{"formula": "cubic Ru3ThC", "sg": "Pm-3m", "xc": "DFT-r2SCAN", "heat of formation [eV/atom]": -0.30}
{"formula": "pyrite-type magnesium fluoride(111) surface", "xc": "DFT-r2SCAN", "surface formation energy [J/m²]": 0.70}
{"formula": "trigonal CdPbI3", "sg": "P-3m1", "xc": "r²SCAN+rVV10", "heat of formation [eV/atom]": -0.62}
{"formula": "tetragonal SnCaCs3Cl7", "sg": "I4mm", "xc": "DFT-HSE06", "calculated Eg [eV]": 1.98}
{"formula": "BaSeS", "sg": "Cc", "xc": "DFT-r2SCAN", "mean atomic volume [Å³/atom]": 31.8}
{"formula": "rhombohedral Sc2Ba4Si2O11", "sg": "R-3m", "xc": "DFT-r2SCAN", "mean atomic volume [Å³/atom]": 14.5}
{"formula": "BCl2(OCH2CF3) at 150 °C", "xc": "B3LYP-D3(BJ) energies with OrbMol vibrations in transition-state theory and a hole-coating simulation", "log10 of the fractional coverage of the slower surface": -4.90}
{"formula": "GaSe (dopant: Zn, doping density: 10^16.2/cm³, growth: 600 °C at anion share 1)", "xc": "Our DFT code (r²SCAN)", "log10 of the free hole concentration p in cm⁻³": 16.02, "acceptor binding energy [eV]": 0.149, "supersaturation Δμ [eV]": -0.324}
{"formula": "cubic AuYSb", "sg": "F-43m", "xc": "r²SCAN+rVV10", "mean atomic volume [Å³/atom]": 25.5}
{"formula": "NiSi2 in the type-B orientation on silicon with a substrate doping of 2.5 × 10²⁰ cm⁻³", "xc": "Our DFT code (PBE)", "work of separation W_sep [J/m²]": 2.28, "Fermi-level penetration into the slab's own bands [eV]": 0.00, "log₁₀ ρc,p [Ω cm²]": -8.98}
{"formula": "trigonal Pb2AgCuNd2", "sg": "P3m1", "xc": "DFT-PBEsol", "heat of formation [eV/atom]": -0.45}
{"formula": "KTbF4", "sg": "I41/amd", "xc": "DFT-r2SCAN", "remark": "4f moments left out", "magnetic moment [μ_B/atom]": 0.00}
{"formula": "cubic AlZrAu2(110) surface", "sg": "Fm-3m", "xc": "DFT-r2SCAN", "work function φ [eV]": 4.56}
{"formula": "monoclinic TaOI2", "sg": "C2/m", "xc": "r²SCAN+rVV10", "D_calc [g/cm^3]": 6.97, "energy above the convex hull of competing phases [meV atom⁻¹]": -15, "E_coh per atom [eV/atom]": 5.00}
{"formula": "orthorhombic CoSrN", "sg": "Cmcm", "xc": "r²SCAN+rVV10", "site magnetic moment (max.) [Bohr magnetons]": 1.50, "saturation magnetization [T]": 0.00, "spin polarization ratio at the Fermi energy (absolute value) [%]": 0.0, "energetic preference for ferromagnetism over the lowest-lying alternative ordering [meV per magnetic atom]": -4}
{"formula": "SiO2 (ATO, 306 K, 4 bar)", "case": "10% CF4, balance N2, regeneration at 0.02 bar", "xc": "Our DFT code (r²SCAN-D4)", "adsorption working capacity [mmol/g]": 0.577}
{"formula": "tetragonal FeCa2O3Br", "sg": "P4/nmm", "xc": "r²SCAN+U+rVV10", "heat of formation [eV/atom]": -2.55}
{"formula": "Cl–Si(O)–Si–Cl dimers", "xc": "VASP (PBE, half hole)", "shift in 2p binding energy of the Si atom on the right [eV]": 0.66}
{"formula": "Br|Si3|H at −2% strain with 25×10¹² holes per cm²", "xc": "Our DFT code (LDA, rigid bands)", "electric-field-induced change in Eg [meV]": 28, "t_CET [nm]": 1.45}
{"formula": "rhombohedral aluminum nitride", "sg": "R-3", "xc": "DFT-r2SCAN", "mean atomic volume [Å³/atom]": 11.8, "measured": "AlN (P63mc): volume = 10.43 Å³/atom (diffraction)"}
{"formula": "orthorhombic PtRhGe", "sg": "Pnma", "xc": "DFT-r2SCAN", "mean atomic volume [Å³/atom]": 15.9}
{"formula": "trigonal NiBaTeO6", "sg": "P312", "case": "treated as non-magnetic", "xc": "r²SCAN+rVV10", "calculated Eg [eV]": 1.65}
{"formula": "Ca2(PF6)2ClF", "sg": "P-1", "case": "site: Ca2", "xc": "PBEsol, at the excited state's structure", "E_CBM − E(Ce³⁺ 5d) [eV]": 1.60}
{"formula": "threefold oxygen vacancy next to both dopants in (Ta, Sc) co-doped HfO2 at Δμ(O) = −2 eV", "xc": "Our DFT code (r²SCAN, Freysoldt)", "energy depth of the first captured electron [eV]": 1.71, "U (correlation energy) [eV]": 0.243, "E_bind [eV]": 0.554}